Within DFT-HSE06, Ta3Pb2RbO10 (P4/mmm) is found to have a calculated band gap of 3.10 eV. Within DFT-HSE06, RbLi3TiO4 (I4/m) is found to have a calculated band gap of 6.30 eV. Within r²SCAN+U, Li8V9O12(AsO4)7 (P1) is found to have a calculated band gap of 1.41 eV. GaPd2LiO6 (C2) was studied in DFT-r2SCAN, where its calculated band gap equals 2.08 eV. TiLa2CaO6 (P21/c) was studied in DFT-PBE, where its calculated band gap equals 3.22 eV. AgBaP (P63/mmc) was studied in DFT-PBE, where its calculated band gap equals 0.18 eV. Within r²SCAN+D4, GeSbH4Cl3 (R3m) is found to have a calculated band gap of 3.52 eV. Within DFT-PBE, Bi2Mg2Ba (P-3m1) is found to have a calculated band gap of 0.48 eV. Within DFT-HSE06, Ba2CoSbO6 (P4mm) is found to have a calculated band gap of 3.12 eV. Within r²SCAN+U, RhNiBa2O6 (P63mc) is found to have a calculated band gap of 0.49 eV. BeLiH3 (R-3) was studied in DD-RSH-CAM, where its calculated band gap equals 7.20 eV. Within DFT-r2SCAN, CuCoC2O6 (P-1) is found to have a calculated band gap of 0.54 eV. Li8O7B2 (P-1) was studied in DFT-HSE06, where its calculated band gap equals 6.31 eV. ThFe2B2 (I4/mmm) was studied in DFT-r2SCAN, where its calculated band gap equals 0.00 eV. potassium nickel trichloride (KNiCl3) (Imma) was studied in DFT-HSE06, where its calculated band gap equals 3.65 eV. Sn4SrCs2 (P21/m) was studied in DFT-r2SCAN, where its calculated band gap equals 1.02 eV. antiperovskite Sr3SbN (Pm-3m) was studied in DFT-PBE, where its calculated band gap equals 0.29 eV. In the lab, it shows an optical gap of 1.15 eV (at an unstated temperature, by diffuse reflectance, on a powder). Cr2Sr3O5 (Immm) was studied in r²SCAN+U, where its calculated band gap equals 1.28 eV. V2Nb2SrO11 (Cm) was studied in DFT-HSE06, where its calculated band gap equals 3.70 eV. Measurements on it find a band gap of 2.01 eV (powder, UV-vis diffuse reflectance). Zn2Ca2GeN4 (R-3m) was studied in DFT-HSE06, where its calculated band gap equals 1.50 eV. Within DFT-r2SCAN, MnCuTeI (I212121) is found to have a calculated band gap of 1.59 eV. SrCuSb (P63/mmc) was studied in DFT-HSE06, where its calculated band gap equals 0.40 eV. Within GW (G₀W₀@r²SCAN), CaLi2I4 (I-4) (start: r²SCAN) is found to have a calculated band gap of 6.49 eV. Within DFT-HSE06, TbNaSe2 (R-3m) (remark: 4f levels left out) is found to have a calculated band gap of 2.59 eV.